Calculated properties

Q: What does PBEsol give for Cs2Rb2AgAuP2 (C2, monoclinic) (remark: doubtful)?
A: The low-frequency dielectric constant is 13.2.

Q: What does HSE06 give for a neutral Ni-on-Si antisite (site 1 of 3) in Ca2Pt3NiSi4 (P-4m2) (30-atom cell, from the pure elements) (remark: doubtful: it includes the strain energy of another functional's geometry)?
A: The E_f is 1.15 eV.

Task: estimate the HSE06 result for KVS2O8 (C2/m).
Answer: calculated energy separation between the highest filled and lowest empty states 2.824 eV and maximum site-projected spin moment 1.675 μB

Task: estimate the r²SCAN result for Zn substituting for Cu (next to 8 Cu) in β1-Cu3Al (Fm-3m) (1 in 24).
Answer: unit-cell parameter a 5.793 angstrom, average distance from the dopant site to its 8 nearest neighbors 2.513 angstrom and volume change per atom 0.561 %

Q: What does HSE06 give for ordered Sn0.4Ge0.6Te (010) (Cm, monoclinic) (4.3 Å thin film)?
A: The calculated lowest direct band-gap energy E_dir is 0.923 eV.

Task: estimate the r²SCAN result for CoPtCu2 (110) (P4mm, tetragonal) (7.5 Å thin film).
Answer: surface formation energy 1.93 J/m^2

Q: What does MACE-MPA-0 (machine-learned potential) give for Ru2PtCuAl2 (Cmmm) (remark: without LO-TO splitting)?
A: The highest Γ-point phonon frequency is 299 cm⁻¹.

Q: What does LDA give for LaNiCu2 (R3m, rhombohedral)?
A: The DOS within ~0.2 eV of E_F is 0.560 states/eV per atom and the average v_F is 3.528 10⁵ m/s.

Task: estimate the AM05 result for a La-on-Ca substitution (La_Ca) in infinite-layer CaCuO2 (on 1 of 8 sublattice sites).
Answer: DOS within ~0.4 eV of E_F 0.166 states/eV per atom

Q: What does PBEsol give for ordered V2Mo0.5W0.5Ni (Cmmm, orthorhombic)?
A: The DOS within ~0.4 eV of E_F is 1.194 states/eV per atom and the E_mix (ref. V2MoNi and V2WNi, both P4/mmm) is 0.467 meV atom⁻¹.

Q: What does rev-vdW-DF2 give for a Ca-on-Ba substitution (Ca_Ba) in barium disilicide (BaSi2) (P4_332, cubic) (on 1 of 16 sublattice sites) (remark: doubtful: it includes the strain energy of another functional's geometry)?
A: The energy of substitution is 0.26 eV.

Q: What does PET-MAD-S 1.6 (machine-learned potential) give for Au3AgSn3 (R-3, rhombohedral)?
A: The Voigt–Reuss–Hill shear modulus is 7.98 GPa, the Hill-averaged Young's modulus is 23.00 GPa, the c11 is 88.96 GPa, the c12 is 72.13 GPa, the c13 is 41.75 GPa and the c33 is 98.19 GPa.

Task: estimate the HSEsol result for Ti2NiAl (I4/mmm).
Answer: calculated E_gap 0.00 eV

Task: estimate the PBEsol result for In5N2As2Sb (Cm, monoclinic).
Answer: shear sound speed (polycrystalline) 2.059 km/s and Debye temperature (elastic) 241.4 K

Q: What does MACE-MPA-0 (machine-learned potential) give for a neutral Bi-on-Sc antisite (site 2 of 2) in Sc2BiTe (R3m) (28-atom cell, from the pure elements)?
A: The E_f is 2.76 eV.

Task: estimate the PBEsol result for Sc3CuZn3Si2 (P-62m, hexagonal).
Answer: DOS within ~0.2 eV of E_F 0.284 states/eV per atom, Voigt–Reuss–Hill shear modulus 75.75 GPa, Hill-averaged Young's modulus 184.8 GPa, c11 191.8 GPa, c12 55.58 GPa and c13 75.97 GPa

Task: estimate the HSE06+D3(BJ) result for a neutral S-on-Mo antisite defect (S_Mo) (next to 4 S and 2 Se) in Nb2Mo3S7Se3 (Cm, monoclinic) (45 atoms per supercell).
Answer: DOS within ~0.4 eV of E_F 0.250 states/eV per atom

Task: estimate the PET-MAD-S 1.6 (machine-learned potential) result for gallium-III.
Answer: atomic volume 17.8 Å^3/atom
Experimentally, Ga (Cmcm) has a volume of 18.63 Å³/atom (220 K, diffraction).

Task: estimate the HSE06 result for a thin (001)-oriented layer of TiTa2W8 (thickness t ≈ 14 Å (ordered-cell indices)).
Answer: DOS within ~0.2 eV of E_F 0.534 states/eV per atom

Q: What does HSE06 give for Zn substituting for V in Ni3V2O8 (Cmce) (1 in 4)?
A: The calculated largest gap near E_F is 0.768 eV, the calculated energy separation between the highest filled and lowest empty states is 0.768 eV, the M_tot per cell is 9 μB and the maximum site-projected spin moment is 1.683 μB.
Experiment gives undoped Ni3V2O8 (Kagome staircase, Cmce) a band gap of 2.29 eV (single crystal, 300 K, optical absorption).

Q: What does SG4 give for a neutral vacant S site (Vac_S) (site 6 of 6) in Mo3SnS6Se2 (P3m1, trigonal) (36-atom supercell, referenced to the pure elements) (remark: doubtful: it includes the strain energy of another functional's geometry)?
A: The E_f is 3.35 eV.

Q: What does r²SCAN give for a Hf-on-Ti substitution (Hf_Ti) (site 2 of 3) in MgTi5Ni6 (C2/m, monoclinic) (on 1 of 10 sublattice sites)?
A: The DOS within ~0.4 eV of E_F is 0.892 states/eV per atom.

Task: estimate the PBEsol result for HfLi3AuHg (P3m1, trigonal) (remark: doubtful: the cell and its end members may not have kept one structure).
Answer: E_mix (ref. HfAu4Hg and HfLi4Hg, both C2/m) -240.9 meV atom⁻¹

Task: estimate the PET-MAD-S 1.6 (machine-learned potential) result for PbCdSn2Se4 (C2/m, monoclinic).
Answer: formation energy per atom -0.53 eV atom⁻¹

Q: What does PBEsol give for Ba2LaRhO6 (Fm-3m)?
A: The bulk modulus B_0 is 136 GPa.

Task: estimate the optB86b-vdW result for a neutral Al-on-Ge antisite defect (Al_Ge) in Ca3ZnAl3Ge2 (P-62m, hexagonal) (27-atom supercell, referenced to the pure elements) (remark: doubtful: it includes the strain energy of another functional's geometry).
Answer: E_f 1.00 eV

Q: What does HSE06 give for SrCa2CuF8 (P-1, triclinic) (remark: doubtful)?
A: The calculated largest gap near E_F is 5.409 eV.

Task: estimate the SevenNet-l3i5+D3(BJ) (machine-learned potential) result for a Ba-on-Sr substitution (Ba_Sr) in strontium orthostannate (Sr2SnO4) (P4_2/ncm, tetragonal) (on 1 of 8 sublattice sites).
Answer: energy of substitution 0.32 eV

Task: estimate the r²SCAN result for a Ga-on-Tl substitution (Ga_Tl) (site 1 of 2) in FrTlCl3 (Fm-3m, cubic) (on 1 of 8 sublattice sites).
Answer: unit-cell parameter a 11.14 angstrom, average distance from the dopant site to its 6 nearest neighbors 2.400 angstrom and volume change per atom -1.928 %

Q: What does PET-MAD-S 1.6 (machine-learned potential) give for an In-on-Si substitution (In_Si) in LaAu6Si2 (P4/mmm, tetragonal) (on 1 of 8 sublattice sites)?
A: The energy of substitution is 0.43 eV.

Task: estimate the r²SCAN result for a neutral vacant Br site (Vac_Br) (3-fold site) in SrClBr (Pm, monoclinic) (24 atoms per supercell).
Answer: average outward breathing displacement of the defect's nearest neighbours -0.054 angstrom and maximum host-atom displacement 0.094 angstrom

Task: estimate the vdW-DF2 result for Ti3ZnCN (P-3m1, trigonal).
Answer: DOS within ~0.4 eV of E_F 0.514 states/eV per atom